When the point defect La_Ba in Ba2Nb5O9 (space group P4/mmm) (1-in-4 replacement) is calculated with r2SCAN+SOC, the D(E) averaged from about 0.4 eV below to about 0.4 eV above EF is 0.235 states/eV per atom. When Ti7RhAl4C4 (space group P-3m1) (middle impurity pair) is calculated with DFT (PBEsol), the D(E) averaged from about 0.4 eV below to about 0.4 eV above EF is 0.471 states/eV per atom and the defect–defect interaction energy (negative if attractive) is -0.258 eV. When a neutral S vacancy (site 6 of 7) in Nb2Mo2S7Se (space group P3m1) (36-atom cell) is calculated with GFN1-xTB (tight binding) (remark: doubtful: it relaxed to a cell whose proportions differ from the given one's by over 8%), the D(E) averaged from about 0.4 eV below to about 0.4 eV above EF is 0.553 states/eV per atom. We ran WC on LaZrNbN3 (space group P21/m) and found that its D(E) averaged from about 0.4 eV below to about 0.4 eV above EF is 0.343 states/eV per atom. When the neutral point defect V_Ca in Ca2NiZn7 (space group P-4m2) (supercell of 30 atoms) is calculated with r2SCAN meta-GGA, the D(E) averaged from about 0.4 eV below to about 0.4 eV above EF is 0.448 states/eV per atom. When rock-salt scandium monosulfide is calculated with TM, the D(E) averaged from about 0.4 eV below to about 0.4 eV above EF is 0.524 states/eV per atom. When the point defect Au_Cu (site 4 of 4) in RhPt4Cu7 (space group P-3m1) (with 3.57% gold) is calculated with DFT (PBEsol), the D(E) averaged from about 0.4 eV below to about 0.4 eV above EF is 0.552 states/eV per atom. When Sr2CuFeO3S (space group P4/nmm) is calculated with r2SCAN+rVV10, the D(E) averaged from about 0.4 eV below to about 0.4 eV above EF is 0.118 states/eV per atom, the spin polarization near the Fermi level is -46.75 % and the highest spin moment of any atom is 3.788 μB. In experiments on Sr2CuFeO3S (P4/nmm), the ordered moment is 3.42 μB (for Fe, 1.5 K, neutron powder diffraction).